Task: estimate the vdW-DF2 result for antiperovskite PbSr3O.
Answer: cell volume per atom 29.5 Å^3/atom
In the lab, it shows a volume of 27.32 Å³/atom (diffraction).

Task: estimate the PBE0-1/3 result for 10H-SiC (P3m1, trigonal) (+1% uniaxial strain parallel to [0001]).
Answer: calculated Eg 4.21 eV
As measured, unstrained SiC (phase not stated) has a band gap of 3.26 eV.

Q: What does DFT-PBEsol give for MgP2O6 (P-31m)?
A: The lowest optical phonon frequency at Γ (imaginary shown as negative) is 278.6 cm⁻¹, the mean electronic dielectric constant ε∞ is 3.235, the orientationally averaged refractive index in the long-wavelength limit is 1.798 and the birefringence (ne − no) is -0.145.
Experiment gives MgP2O6 (amorphous) a refractive index of 1.4974 (at 546.06 nm, melt-quenched glass).

Task: estimate the DFT-r2SCAN result for CsHO (Cmc2_1, orthorhombic) ((001) in-plane biaxial strain of -3%).
Answer: total (electronic + ionic) dielectric constant 11.0

Task: estimate the MN12-L result for L1₂-ordered AgPt3 (+2% axial strain along [110] at fixed cross-section).
Answer: density of states within about 0.2 eV of the Fermi energy 0.883 states/eV per atom and avg. Fermi velocity vF 4.336 10⁵ m/s

Task: estimate the SG4 result for GaAg2Ti3 (P4/mmm, tetragonal).
Answer: ΔHf -0.17 eV atom⁻¹

Task: estimate the DFT (LDA) result for BiAs3S6 (Pmc2_1, orthorhombic) (remark: doubtful: it includes the strain energy of another functional's geometry).
Answer: energy of mixing ΔE_mix (reference states: As2S3 and Bi2S3, both in space group Pnma) 29.40 meV atom⁻¹

Q: What does PET-OMat-S (machine-learned potential) give for PtPdCoNi3 (R3m)?
A: The Hill-averaged shear modulus GH is 66.92 GPa, the VRH-averaged elastic modulus E is 178.7 GPa, the highest Γ-point phonon frequency of the simulation cell is 381.9 cm⁻¹, the Poisson's ratio (Voigt–Reuss–Hill average) is 0.335, the longitudinal wave speed cL in a polycrystal is 4.758 km s⁻¹ and the aggregate shear-wave velocity VS is 2.369 km s⁻¹.